Simulation summary

compound	space group	case	experiment	functional	result
c-BN	-	at p = 8 GPa	BN (hexagonal (layered), P63/mmc): smallest direct gap 6.42 eV (film, 300 K, photocurrent excitation spectroscopy)	PBE	calculated minimum direct band gap 8.819 eV
rutile MgF2	P42/mnm	at 2 GPa	MgF2 (P42/mnm) at ambient pressure: volume 10.88 Å³/atom (diffraction)	PBE	average volume per atom 11.4 Å3/atom